Computed values

Formula  Symmetry  System  Theory  Mean atomic volume [Å³/atom]  measured
FeCoNi2  P4/mmm  -  r²SCAN  11  -
MgTi(BO3)2  R-3  -  r²SCAN+U  9  -
Mg3GaN3  P2/m  -  HSEsol  12  -
BaB4O7  R32  -  r²SCAN  12  -
LaPr6Pd  P-6m2  -  r²SCAN  35  -
NaVO3  R3c  -  r²SCAN+rVV10  11  NaVO3 (Cc): volume = 13.74 Å³/atom (diffraction)
Ti3CN  C2/m  -  r²SCAN  12  -
LiAlP2S6  P-31c  -  HSE06+D3  19  -
Li2NiOsIr4  Pmm2  -  r²SCAN  13  -
GeSe  Pmc2_1  spin-paired calculation  optB86b-vdW  24  GeSe (Pnma): volume = 22.57 Å³/atom (diffraction)
Zn2Ga2O5  R3m  -  r²SCAN  11  -
YSc2Zr  R-3m  -  r²SCAN  26  -
ordered MgGa0.75Al0.25  I4/mcm  -  r²SCAN  19  -
YBi2O4I  P4/mmm  -  HSE  18  volume = 18.14 Å³/atom (diffraction)
Zn5Ga9Ge5BN20  I-4  -  r²SCAN  11  -
Cu2AlO2  P-3m1  -  r²SCAN  10  -
Ta5AlSb2  I4/mcm  -  r²SCAN+rVV10  18  -
CuTeCl5  C2  -  r²SCAN+U+rVV10  25  -
Se  P2/c  -  r²SCAN+rVV10  28  Se (P21/c): volume = 28.47 Å³/atom (173 K, diffraction)
Ca3YB8O15N  P6_3  -  r²SCAN  9  -
Sc6Zr2HC6O  Fm-3m  -  GGA-PBEsol  12  -
Ta6WMnFe8Sb8  F-43m  -  r²SCAN  17  -
Pd9In7Se4  R-3m  -  r²SCAN+rVV10  19  -
TiV2O7  P2_1/c  -  r²SCAN+U  15  -
Dy6TmS8  Fm-3m  -  r²SCAN  22  -
B3N3H2  P2_1/m  -  r²SCAN+rVV10  9  -
Cs3TaTe2S2  Pnma  -  r²SCAN+rVV10  41  -
DyMg2S3  P-3m1  -  r²SCAN+rVV10  19  -
LiGaTi2O6  R3  -  r²SCAN  10  -
WO3  Cc  -  PBE0  17  WO3 (P21/c): volume = 13.22 Å³/atom (diffraction)
Sc5O4N  I4/m  -  r²SCAN  11  -
Ca2Y6SbSe7  P6_3/mmc  -  r²SCAN  25  -